Sn2Nb2O7 (C2/m), Ga-on-Sn substitution, doped with 25% gallium by HSE06 → a-axis length 7.961 angstrom, cell parameter along the b axis 7.327 angstrom, unit-cell edge length c 5.347 angstrom, avg. dopant–NN distance (4 neighbors) 2.039 angstrom, relative change in volume per atom -2.515 %
Ti4AlSiC2 (P-6m2) by r2SCAN → a-axis length 3.054 angstrom, unit-cell edge length c 13.23 angstrom
Ga4As3Bi (C2), Te-on-As substitution (site 1 of 2), 1 in every 18 substituted by r2SCAN → a-axis length 8.295 angstrom, cell parameter along the b axis 11.78 angstrom, unit-cell edge length c 4.157 angstrom, avg. dopant–NN distance (4 neighbors) 2.747 angstrom, relative change in volume per atom 1.710 %
beta-CoGa, Ca-on-Ga substitution, doped with 25% calcium by r2SCAN → a-axis length 2.942 angstrom, avg. dopant–NN distance (8 neighbors) 2.548 angstrom, relative change in volume per atom 10.72 %
Pd8Zn2Se (P4/mmm) by r2SCAN → a-axis length 3.914 angstrom, unit-cell edge length c 10.95 angstrom
Mg2VO4 (Fd-3m), Cd substituting for V, 1 in 4 by PBEsol → a-axis length 8.461 angstrom, avg. dopant–NN distance (4 neighbors) 2.115 angstrom, relative change in volume per atom 4.899 %
Sc6MnGa5 (Immm), Mg-on-Sc substitution (next to 6 Ga, 2 Mn and 6 Sc), 1 in every 12 substituted by r2SCAN → a-axis length 4.684 angstrom, cell parameter along the b axis 6.578 angstrom, unit-cell edge length c 13.96 angstrom, avg. dopant–NN distance (14 neighbors) 3.019 angstrom, relative change in volume per atom -0.379 %
HfFe4Al8 (I4/mmm), Ga-on-Al substitution (12-fold site), 1 in every 32 substituted by PBEsol → a-axis length 8.491 angstrom, unit-cell edge length c 4.919 angstrom, avg. dopant–NN distance (12 neighbors) 2.679 angstrom, relative change in volume per atom -0.049 %
CoPt4Ni2Cu (P4mm) by PBEsol → a-axis length 2.691 angstrom, unit-cell edge length c 14.35 angstrom
SrPd2Bi (Pna2_1) by r2SCAN → a-axis length 7.859 angstrom, cell parameter along the b axis 6.519 angstrom, unit-cell edge length c 7.384 angstrom, density 8.946 g/cm3, average nearest-neighbor distance 2.863 angstrom, shortest nearest-neighbor distance 2.738 angstrom
In5GaP3As3 (Cm) by r2SCAN → a-axis length 13.92 angstrom, cell parameter along the b axis 4.194 angstrom, unit-cell edge length c 11.87 angstrom
YAg (Pm-3m) by r2SCAN → a-axis length 3.625 angstrom [observed: a = 3.619 Å (300 K)]